DFT results

1. stannite-type CoCu2S4Si, at 2.5 GPa: MACE-MPA-0 (machine-learned potential) cell volume per atom 17.1 A^3/atom; vs measured: CoCu2S4Si (I-42m) at ambient pressure: volume 17.87 Å³/atom (diffraction)
2. O2Sn (space group P3221, no. 154): PBEsol cell volume per atom 16.4 A^3/atom; vs measured: O2Sn (P42/mnm): volume 11.91 Å³/atom (diffraction)
3. Mg3Zn5O8 (space group P3m1), P3m1 order with 12% unlike pairs: PBEsol cell volume per atom 11.8 A^3/atom
4. ordered MnSb0.75As0.25 (space group P-6m2, no. 187): MACE-MPA-0 (machine-learned potential) (remark: doubtful: it relaxed to a cell whose proportions differ from the given one's by over 8%) cell volume per atom 19.2 A^3/atom
5. skutterudite IrSb3, +0.8% axial strain in the [111] direction: MACE-MPA-0+D3(BJ) (machine-learned potential) cell volume per atom 25.1 A^3/atom; vs measured: unstrained IrSb3 (Im-3): volume 24.76 Å³/atom (diffraction)
6. Co2NiTa (space group Pmm2, no. 25): PET-OMat-S (machine-learned potential) cell volume per atom 12.5 A^3/atom
7. O3Sc2 (space group R3m, no. 160), at 4 GPa: r2SCAN cell volume per atom 12.1 A^3/atom; vs measured: O3Sc2 (Ia-3) at ambient pressure: volume 11.80 Å³/atom (diffraction)
8. InGaAl2O6 (space group R3), at 6 GPa: PBE cell volume per atom 9.8 A^3/atom
9. BiLiTe2 (space group R3m, no. 160): PET-MAD-S 1.6 (machine-learned potential) cell volume per atom 38.0 A^3/atom
10. Al2N5Sc2Y (space group R3m, no. 160), at 1.5 GPa: CHGNet 0.3.0 (machine-learned potential) cell volume per atom 10.9 A^3/atom
11. CoMnNiPd (space group Pmm2, no. 25), biaxially strained by -1% in the (001) plane: MACE-MPA-0 (machine-learned potential) cell volume per atom 12.8 A^3/atom
12. Ge3N8SiSn2 (space group Pm, no. 6), biaxially strained by -1% in the (001) plane: PBE cell volume per atom 13.4 A^3/atom
13. HgMgSeTe (space group R3m, no. 160): PBEsol cell volume per atom 30.8 A^3/atom
14. CuSbF4 (space group R-3m): LDA cell volume per atom 13.0 A^3/atom
15. C2N2Ti3V (space group R-3m, no. 166), +1.6% axial strain in the [0001] direction: GFN1-xTB (tight binding) cell volume per atom 9.0 A^3/atom
16. GaB5N4As2 (space group P3m1), at 8 GPa: LDA cell volume per atom 9.9 A^3/atom